the Hubbard-I limit (on PBEsol, with multiplets scaled to measurement) predicts that the Eu-Ni-Cu compound EuNi3Cu2 in P6/mmm has a Hubbard-I f-ion valence of 3 and an energy cost of promoting an electron from the occupied bands into the f states within Hubbard-I of 0.3 eV. DFT-r2SCAN predicts that the Mg-Ru-Sn compound Mg2Ru5Sn3 in I4/m has an average volume per atom of 16 Å3/atom. DFT-r2SCAN gives the silver gold fluoride AgAuF5 in Imma a mass density of 5.05 g/cc, an E_hull (compound itself excluded from the hull) of 34 meV/atom and a cohesive energy per atom of 2.75 eV per atom. DFT-HSE06 predicts that CsAgF3 perovskite in I4/mcm has a highest magnetic moment on any atom of 0.56 μ_B and a magnetic polarization J of 0.00 T. DFT-r2SCAN predicts that Sr3V2H2O5 in I4/mmm has a mass density of 4.64 g/cc, a cohesive energy per atom of 5.14 eV per atom and a DOS at the Fermi level of 0.172 per eV per atom. DFT-r2SCAN gives the scandium cobalt zinc carbide Sc3Co2ZnC3 in Cccm a mass density of 4.89 g/cc, a cohesive energy per atom of 5.41 eV per atom and a DOS at the Fermi level of 0.35 per eV per atom. r2SCAN+D3 gives C2NS2Cl3 in P-1 a mass density of 2.17 g/cc. r2SCAN+rVV10 predicts that Fe3OHCl5 in P31m has a ΔEf of -1.2 eV per atom.